Simulation summary

[MS-PBEl] TiBa2OS3 (space group Immm): volume = 23.0 Å³ per atom
[OFR2] Bi4AgNi (space group P4/mmm): volume = 25.9 Å³ per atom
[PET-OMat-S (machine-learned potential)] AuRhCa2N (space group P4/mmm): volume = 19.4 Å³ per atom
[mBEEF] InMo2C (space group P-6m2): volume = 14.2 Å³ per atom
[HSE06] Al5In2Sb4As3 (space group R3m), at 2 GPa: volume = 27.2 Å³ per atom
[PBEsol] Ti5NbC6 (space group P-3m1): volume = 10.1 Å³ per atom
[PET-OMat-S (machine-learned potential)] ordered Ba0.5Sr0.5Au (space group P4/mmm): volume = 30.7 Å³ per atom
[r2SCAN+rVV10] Ti2CoGa3 (space group P4/mmm): volume = 14.1 Å³ per atom
[BEEF-vdW] TeOSe (space group P2_1/m) (remark: doubtful: it relaxed to a cell whose proportions differ from the given one's by over 8%): volume = 24.9 Å³ per atom
[PET-OMat-S (machine-learned potential)] Al4AsSb3 (space group I-42m): volume = 28.4 Å³ per atom
[LDA+SOC] beta-Sn (space group I4_1/amd), -1% uniaxial strain along [001]: volume = 26.0 Å³ per atom [measured: unstrained Sn (I41/amd): volume 27.05 Å³/atom (diffraction)]
[MS-B86bl] HgKCsTe (space group F-43m): volume = 44.9 Å³ per atom
[r²SCAN] Al3P2As (space group P-4m2), at 3 GPa: volume = 20.6 Å³ per atom
[PBEsol] MgCdSTe (space group R3m), +2% biaxial strain in the (0001) plane: volume = 29.0 Å³ per atom
[HSEsol] chalcopyrite GaCuSe2 (space group I-42d), +2.25% biaxial strain in the (110) plane: volume = 22.0 Å³ per atom [measured: unstrained GaCuSe2 (I-42d): volume 21.76 Å³/atom (293 K, diffraction)]
[r2SCAN+SOC] SnGe5Se5Te (space group P3m1), at 1.5 GPa: volume = 24.1 Å³ per atom
[MS0] CdCaSrAsSb (space group Cmc2_1): volume = 29.7 Å³ per atom
[PBEsol] NiTiSi4 (space group R-3m): volume = 14.4 Å³ per atom
[HISS] Sn3CuBa (space group I4mm): volume = 26.8 Å³ per atom
[MACE-MPA-0+D3(BJ) (machine-learned potential)] ScInS2 (space group R-3m): volume = 21.8 Å³ per atom
[PET-MAD-S 1.6 (machine-learned potential)] Cu8Ru (space group I4/mmm): volume = 11.8 Å³ per atom
[r²SCAN] Mn3Ti5Ge4 (space group C2/m) (remark: doubtful): volume = 15.2 Å³ per atom
[HSE06] InAu3 (space group Pm-3m): volume = 18.4 Å³ per atom [measured: InAu3 (Pmmn): volume 17.98 Å³/atom (diffraction)]
[vdW-DF2] ZnCu3MnHf (space group R3m) (remark: not the ground state): volume = 15.3 Å³ per atom
[OFR2] MoP (space group P-6m2), +0.5% biaxial strain in the (0001) plane: volume = 14.4 Å³ per atom [measured: unstrained MoP (P-6m2): volume 14.35 Å³/atom (diffraction)]
[r2SCAN+D3(BJ)] Pd4S (space group P-42_1c), +2% uniaxial strain along [110]: volume = 14.7 Å³ per atom
[HSE06] Pd3S (space group Cmcm): volume = 15.7 Å³ per atom
[r²SCAN] HfOTe (space group P4/nmm): volume = 20.2 Å³ per atom
[PBEsol] Hf2NaN3 (space group P-3m1): volume = 12.4 Å³ per atom
[r²SCAN] Ni2LiSi (space group Fm-3m): volume = 10.3 Å³ per atom
[N12] chalcopyrite-type SnZnSb2: volume = 31.3 Å³ per atom
[r²SCAN] InScYN3 (space group I4mm), +1.6% biaxial strain in the (001) plane: volume = 13.3 Å³ per atom